DFT results

| compound | symmetry | system | functional | remark | result | experiment |
|---|---|---|---|---|---|---|
| IrPdO<sub>4</sub> | Cmmm | +1.5% biaxial strain in the (001) plane | GGA-PBEsol | - | electronic density of states near the Fermi level (within about 0.2 eV) 0.700 states/eV per atom; spin polarization P close to the Fermi level 6.05 %; largest atomic spin magnetic moment 0.233 Bohr magnetons | - |
| 3R-MoSe<sub>2</sub> | R3m | - | DFT-LDA | - | lowest Γ-point phonon frequency excluding acoustic modes (imaginary reported as negative) 171.8 cm⁻¹ | - |
| Mg<sub>2</sub>ScNbO<sub>6</sub> | R3 | - | GGA-PBEsol | doubtful | average electron effective mass 2.08 m_e | - |
| RuAl | P4/mmm | - | HSE03 | - | theoretical electronic band gap 0.00 eV | RuAl (Pm-3m): band gap 0 eV (metallic, no gap) |
| NaGeP | P3m1 | - | r²SCAN | - | lattice thermal conductivity (κ<sub>xx</sub> + κ<sub>yy</sub> + κ<sub>zz</sub>)/3 at 300 K 5.865 W m-1 K-1; 300 K lattice thermal conductivity (LTC) transverse to the c axis 7.625 W m-1 K-1; lattice thermal conductivity parallel to c (300 K) 2.347 W m-1 K-1; orientation-averaged phonon thermal conductivity at 300 K for isotopically pure material 6.150 W m-1 K-1 | - |
| ordered In<sub>0.75</sub>Al<sub>0.25</sub>As<sub>0.5</sub>Sb<sub>0.5</sub> | P3m1 | - | vdW-DF-cx | doubtful: it includes the strain energy of another functional's geometry | E<sub>f</sub> -0.10 eV atom⁻¹ | - |
| Ga<sub>3</sub>NAs<sub>2</sub> | Imm2 | - | HSE | - | V/N 18.4 Å^3/atom | - |
| MgNi<sub>3</sub>B | Pm-3m | - | DFT-LDA | - | V/N 10.8 Å^3/atom | - |